Calculated properties

LuInW2O8 (P-3m1), on the lattice of ScInW2O8 by v2-sregTM (remark: doubtful: the result may owe much to the strain of another method's geometry) => calculated minimum direct energy gap 3.944 eV
WMoRu3Ir3 (Amm2) by PET-OMAD-S (machine-learned potential) => volume 14.0 Å3/atom
RhPdZnAl (P4mm), +1.5% uniaxial strain along [110] by SOGGA => electronic density of states near the Fermi level (within about 0.2 eV) 0.287 states/eV per atom, average Fermi velocity 6.170 10⁵ m/s, strain energy Es 2.163 meV per atom, σ_uniaxial (tensile > 0) 3.591 GPa
ordered Ge0.25Sn0.625Si0.125 (Cmm2) by DFT (r2SCAN) => electronic density of states near the Fermi level (within about 0.4 eV) 0.101 states/eV per atom, maximum zone-centre vibrational frequency of the computational cell 342.6 cm-1, mixing energy relative to GeSi3 and GeSn3 in the Cmme structure 45.12 meV per atom
ordered CdS0.25Se0.5Te0.25 (R3m) by r2SCAN+SOC => formation energy per atom -0.70 eV atom⁻¹
CoBiS (Pmn2_1) by DFT (r2SCAN) => formation energy per atom -0.20 eV atom⁻¹
Al4CN2O (I-42m) by SCAN => calculated minimum direct energy gap 3.009 eV
Sc4PSe3 (Pm-3m), -2% biaxial strain in the (111) plane by TM (remark: doubtful) => electronic density of states near the Fermi level (within about 0.2 eV) 0.446 states/eV per atom
ordered TiPtSn0.75Si0.25 (Amm2) by rev-vdW-DF2 (remark: doubtful: it includes the strain energy of another functional's geometry) => formation energy per atom -0.76 eV atom⁻¹
YNi2SiP (I4mm) by r2SCAN+rVV10 => formation energy per atom -1.04 eV atom⁻¹
Ta2CrIr (P4/mmm) by MACE-MPA-0 (machine-learned potential) (remark: without LO-TO splitting) => highest-frequency Γ mode without LO–TO splitting 196 cm-1
H3OI (R3m) by DFT (LDA) (remark: doubtful: it relaxed to a cell whose proportions differ from the given one's by over 8%; without LO-TO splitting) => highest-frequency Γ mode without LO–TO splitting 2852 cm-1
Pb3MgSnS5 (R3m) by DFT (r2SCAN) => formation energy per atom -0.79 eV atom⁻¹
TiTaIr2 (Pm) by DFT (r2SCAN) => ρ 16.21 g cm⁻³, mean distance to the closest neighbouring atom 2.597 Å, lattice parameter along the a axis 2.893 Å, b 4.465 Å, lattice constant c 4.904 Å, lattice angle β of the conventional cell 97.40 °
HfO2 (Pca21) by DFT (r2SCAN) => longest Hf–neighbour distance in the first coordination sphere 2.234 Å
CaMg2P2O8 (P-3) by MACE-MPA-0 (machine-learned potential) => frequency of the lowest Γ-point optical mode (negative values denote imaginary frequencies) 98.14 cm-1
ordered Hg0.8Mg0.2S (R-3m) by DFT-PBEsol => volume 19.8 Å3/atom
fluorite CaF2 by r2SCANh => calculated electronic band gap 9.00 eV; vs measured: band gap = 12.0 eV (approximate value)
HfCu5Al4 (P4/mmm) by DFT (r2SCAN) => volume 13.6 Å3/atom
MnFe7 (Fm-3m) by DFT (r2SCAN) => formation energy per atom 0.12 eV atom⁻¹
AlBAsSb (R3m), at 4 GPa by DFT-PBEsol => electronic density of states near the Fermi level (within about 0.2 eV) 0.311 states/eV per atom, average Fermi velocity 9.584 10⁵ m/s
Ca2La2O2S3 (C2/m) by MACE-MPA-0 (machine-learned potential) => isotropic shear modulus μ (Hill approximation) 25.85 GPa, Young's modulus (Voigt–Reuss–Hill average) 67.43 GPa, VRH Poisson's ratio 0.304, longitudinal sound velocity vl (polycrystalline) 4.897 km s⁻¹, polycrystalline transverse sound velocity 2.599 km s⁻¹, Debye temperature from elastic wave velocities 302.2 K
Mo2Ru4AgAl (R-3m) by vdW-DF-cx => electronic density of states near the Fermi level (within about 0.2 eV) 0.352 states/eV per atom
Al4As3Sb (Pmm2), +1% biaxial strain in the (001) plane by hybrid DFT (HSE06) => calculated minimum direct energy gap 1.524 eV
ordered La3N2Se0.5S0.5 (C2/m) by DFT (r2SCAN) => ρ 6.552 g cm⁻³, mean distance to the closest neighbouring atom 2.668 Å, lattice parameter along the a axis 20.89 Å, b 3.843 Å, lattice constant c 6.663 Å, lattice angle β of the conventional cell 108.6 °
CuO (P4_2/mmc) by DFT-PBEsol => volume 10.7 Å3/atom; vs measured: CuO (C2/c): volume = 10.13 Å³/atom (diffraction)
Ti4AuSiN2 (P-6m2) by DFT-PBEsol (remark: without LO-TO splitting) => highest-frequency Γ mode without LO–TO splitting 605 cm-1
MgZn2S3 (I-4m2), +1.5% shear strain between [001] and [110] by vdW-DF-cx => calculated electronic band gap 2.47 eV
Cu2GaAlSe3S (P1) by hybrid DFT (HSE06) => calculated electronic band gap 1.98 eV
CsCl-type CoGa by MACE-MPA-0 (machine-learned potential) => formation energy per atom -0.29 eV atom⁻¹; vs measured: formation enthalpy = -71 kJ/mol, or -0.37 eV/atom (B2)
Bi2GeO5 (Cmc21), +1% biaxial strain in the (001) plane by r2SCAN+rVV10 => strain energy Es 1.758 meV per atom, mean biaxial stress (tension positive) 1.927 GPa
ordered Ga0.25Al0.75P0.25As0.75 (Cm) by hybrid DFT (HSE06) => lattice parameter along the a axis 13.20 Å, b 3.982 Å, lattice constant c 6.894 Å, ρ 3.783 g cm⁻³, mean distance to the closest neighbouring atom 2.416 Å, lattice angle β of the conventional cell 100.1 °